Task: estimate the r2SCAN+D3(BJ)-ATM result for the (0 0 1) facet of magnesium orthogermanate (Mg2GeO4) [Fddd] (8.1 Å film).
Answer: ionisation energy 7.0 eV

Q: What does r2SCAN-L give for the (010) surface of PbSnS2 [Pmmn] (5.8 Å film)?
A: The ionisation energy is 4.3 eV.

Task: estimate the hybrid DFT (HSE06) result for the In5P2As2Sb(0 1 0) surface [Cm] (4.3 Å film).
Answer: ionisation energy 5.5 eV

Q: What does DFT (PBEsol) give for the In2STe2(1 0 0) surface [Imm2] (8.7 Å film)?
A: The ionisation energy is 5.4 eV.

Task: estimate the DFT (r2SCAN) result for the LiLuTe2(11-20) surface [R-3m] (10.5 Å film).
Answer: ionisation energy 4.9 eV

Task: estimate the hybrid DFT (HSE06) result for a nanosheet of tungsten dioxydifluoride (WO2F2) [Cc] (2 layers).
Answer: ionisation energy 10.0 eV

Q: What does DFT (PBEsol) give for the Ba2ZnBi2(1 0 0) surface [Cmc2_1] (9.7 Å film)?
A: The ionisation energy is 3.5 eV.

Q: What does DFT (r2SCAN) give for a neutral Cl monovacancy in a sheet of aluminum chloride oxide (AlOCl) (24-atom cell) (remark: doubtful)?
A: The ionisation energy is 6.0 eV.

Task: estimate the HISS result for the BaCuSbSe3(0 1 0) surface [P2_1/m] (6.2 Å film).
Answer: ionisation energy 4.8 eV

Q: What does rVV10 give for a (100) film of K2CdSiTe4 (about 13 Å thick (on the ordered crystal's own axes), with S for the outermost Te)?
A: The ionisation energy is 5.2 eV.

Q: What does r2SCAN+SOC give for the SrPbSe2(1 1 0) surface [P4/mmm] (15.4 Å film)?
A: The ionisation energy is 4.4 eV.

Q: What does DFT (r2SCAN) give for the (110) surface of GaAlNP [Pmc21] (15.2 Å film)?
A: The ionisation energy is 5.4 eV.

Task: estimate the r2SCAN+D3(BJ)-ATM result for a nanosheet of ZrS2I2 [P-1] (2 layers).
Answer: ionisation energy 6.2 eV

Q: What does r2SCAN+D3(BJ) give for the InAl3P3Sb(11-20) surface [R3m] (10.1 Å film)?
A: The ionisation energy is 5.2 eV.

Task: estimate the DFT (LDA) result for the (010) surface of AgGaS2 [Pna21] (4.0 Å film).
Answer: ionisation energy 6.3 eV

Q: What does TM give for the Mg2Cd3STe4(11-20) surface [R3m] (8.9 Å film)?
A: The ionisation energy is 5.5 eV.

Q: What does optPBE-vdW give for a nanosheet of ThOPo [P4/nmm] (2 layers)?
A: The ionisation energy is 5.2 eV.

Task: estimate the rVV10 result for a nanosheet of Zr2S3Se [Pmn2_1] (4 layers) (remark: doubtful).
Answer: ionisation energy 6.2 eV
In experiments on ZrS1.5Se0.5 (alloy, P-3m1), the ionisation energy is 6.74 eV ((001) face, photoemission threshold).

Q: What does HISS give for a nanosheet of cupric sulfate (CuSO4)?
A: The ionisation energy is 9.9 eV.

Q: What does EV93 give for the PtSiS(1 0 0) surface [Pca2_1] (8.6 Å film)?
A: The ionisation energy is 4.4 eV.

Q: What does HISS give for Co substituting for Cr in a sheet of CrPS3Te (1 in 6)?
A: The ionisation energy is 6.9 eV.

Q: What does DFT (LDA) give for the Mg2ZnS2Se(1 1 0) surface [Cmc2_1] (12.0 Å film)?
A: The ionisation energy is 6.6 eV.

Q: What does hybrid DFT (HSE06) give for the Hg5S3Se2(1 0 0) surface [C2] (18.9 Å film)?
A: The ionisation energy is 6.2 eV.

Q: What does HISS+SOC give for the (11-20) facet of silver gallium ditelluride (AgGaTe2) [R3m] (4.4 Å film)?
A: The ionisation energy is 6.2 eV.

Q: What does hybrid DFT (HSE06) give for the GdCuO3(1 0 0) surface [Pnma] (6.2 Å film)?
A: The ionisation energy is 6.7 eV.

Q: What does rMS-RPBEl give for the BaAgI3(0 0 1) surface [C2/m] (15.2 Å film)?
A: The ionisation energy is 5.2 eV.

Task: estimate the vdW-DF2 result for the (11-20) surface of LaAuO [R-3m] (10.1 Å film).
Answer: ionisation energy 3.9 eV

Q: What does DFT (PBEsol) give for the (11-20) facet of cesium hexafluoroaurate(V) (CsAuF6) [R-3m] (16.1 Å film)?
A: The ionisation energy is 8.7 eV.

Q: What does DFT (PBEsol) give for the Mg2HgZnTe4(11-20) surface [P3m1] (6.7 Å film)?
A: The ionisation energy is 5.5 eV.

Q: What does DFT (PBEsol) give for the (1 1 0) facet of dipotassium peroxide (KO) [Cmce] (4.8 Å film)?
A: The ionisation energy is 2.2 eV.

Q: What does DFT (PBEsol) give for the WAlO4(1 1 0) surface [C2/m] (4.8 Å film)?
A: The ionisation energy is 5.0 eV.

Q: What does hybrid DFT (HSE06) give for the SnGe4S2Te3(11-20) surface [R3m] (4.1 Å film)?
A: The ionisation energy is 5.2 eV.